First-principles data

* TiWRhCu (No. 99): WC density of states within about 0.2 eV of the Fermi level 0.756 states/eV per atom, mean Fermi velocity 2.673 10⁵ m/s
* HfZrCN (No. 156): DFT (r2SCAN) resistivity times mean free path, ρλ (mean over directions) 14.41 10⁻¹⁶ Ω m², resistivity times mean free path, ρλ (in the basal plane) 22.59 10⁻¹⁶ Ω m², resistivity times mean free path, ρλ (along c) 8.354 10⁻¹⁶ Ω m², Poisson's ratio (Hill average) 0.243, longitudinal speed of sound in a polycrystal 6.701 km/s, transverse speed of sound in a polycrystal 3.903 km/s
* rock-salt CdO, +0.8% [111] uniaxial strain: DFT (r2SCAN) energy relative to the unstrained cell 0.371 meV/atom, uniaxial stress, positive in tension 1.143 GPa
* Mg2Ni3B (R-3m), on the lattice of Mg2Ni3P: DFT (PBEsol) mean distance to the nearest neighbour 2.404 Å, mean distance from the B site to its 6 nearest neighbours 2.287 Å
* Na₃VSe₄ (No. 217): GW (G₀W₀@PBE) theoretical band gap 1.8 eV
* rock-salt BaSe, -2% biaxial strain parallel to (001): SevenNet-0+D3(BJ) (machine-learned potential) volume 35 Å³ per atom [lab value: unstrained BaSe (Fm-3m): volume = 35.94 Å³/atom (diffraction)]
* bcc Rb, +1.6% (001) biaxial strain, out-of-plane dimension fixed: WC density of states within about 0.2 eV of the Fermi level 0.895 states/eV per atom, mean Fermi velocity 7.350 10⁵ m/s
* Ga2NAs (P-4m2): DFT (PBEsol) bulk modulus 105 GPa
* 3C-SiC, +1% (001) biaxial strain, out-of-plane dimension fixed: HSEsol theoretical smallest direct gap 5.655 eV [lab value: unstrained SiC (3C, F-43m): smallest direct gap = 5.8 eV (X5v-X1c critical point transition, assigned with band calculation, reflectivity)]
* PtAl₃ (No. 187): DFT (r2SCAN) mean Fermi velocity 7.221 10⁵ m/s
* alpha-MoB2 (P6/mmm): DFT (PBEsol) volume 9 Å³ per atom [lab value: volume = 8.14 Å³/atom (diffraction)]
* CdI2-type PdTe₂, +2.4% (0001) biaxial strain, out-of-plane dimension fixed: PET-MAD-S 1.6 (machine-learned potential) (remark: without LO-TO splitting) highest zone-center phonon frequency 169 cm⁻¹